First-principles data

1. ZrMoO5 (space group Pm), -0.5% biaxial strain in the (010) plane: CHGNet 0.3.0+D3(BJ) (machine-learned potential) energy relative to the unstrained cell 0.465 meV/atom, mean in-plane stress, positive in tension -1.003 GPa
2. Ba<sub>2</sub>ZrPbO<sub>6</sub> (space group P4/mmm, #123): WC formation energy -2.67 eV per atom
3. RuFeTe4 (ruthenium iron telluride) (space group P2/m), uniaxial strain ∥ [010]: +1%: MACE-MPA-0 (machine-learned potential) (remark: without LO-TO splitting) highest zone-center phonon frequency 239 cm⁻¹
4. ZrTa<sub>3</sub>N<sub>4</sub> (space group R-3m, #166), 2 GPa: PET-OMAD-S (machine-learned potential) volume 10.7 Å³ per atom
5. ZnMn2Se4 (space group Fd-3m), -1.2% biaxial strain in the (001) plane: DFT-PBE net magnetic moment 1.13 μB per atom
6. BaTiTe<sub>3</sub> (space group P6<sub>3</sub>/mmc, #194), biaxially strained by -1% in the (0001) plane: PET-MAD-S 1.6 (machine-learned potential) volume 31.5 Å³ per atom
7. Ruddlesden-Popper distrontium stannate (space group I4/mmm, #139), biaxially strained by -1% in the (001) plane: DFT-r2SCAN lattice constant a 4.022 Å, lattice constant c 12.74 Å, density 5.768 g/cm³, mean distance to the nearest neighbour 2.147 Å, shortest distance from O to its first shell of neighbours 2.011 Å, longest distance from O to its first shell of neighbours 2.078 Å [lab value: unstrained Sr2SnO4 (K2MgF4 type, I4/mmm): a = 4.037, c = 12.53 Å]
8. zinc aluminate spinel (space group Fd-3m, #227), biaxially strained by -1.5% in the (001) plane: GLLB-SC (remark: doubtful) hole mass (harmonic mean over directions) 1.101 m_e
9. Ba<sub>2</sub>SrHfTi<sub>2</sub>O<sub>9</sub> (space group Cmmm, #65): DFT-PBE lattice constant a 5.749 Å, lattice constant b 17.21 Å, lattice constant c 4.086 Å, density 6.412 g/cm³, mean distance to the nearest neighbour 2.165 Å
10. ZrCoAs (space group F-43m): SevenNet-0 (machine-learned potential) shear modulus (Hill average) 37.51 GPa, Young's modulus (Hill average) 103.5 GPa, elastic constant C11 205.9 GPa, elastic constant C12 112.7 GPa, elastic constant C44 32.44 GPa, Poisson's ratio (Hill average) 0.380
11. CoZrTa<sub>2</sub>O<sub>8</sub> (space group P2, #3): PBE+U net magnetic moment 0.25 μB per atom
12. ZnO (space group P6422): PET-MAD-S 1.6 (machine-learned potential) volume 10.6 Å³ per atom [lab value: ZnO (P63mc): volume 11.90 Å³/atom (293 K, diffraction)]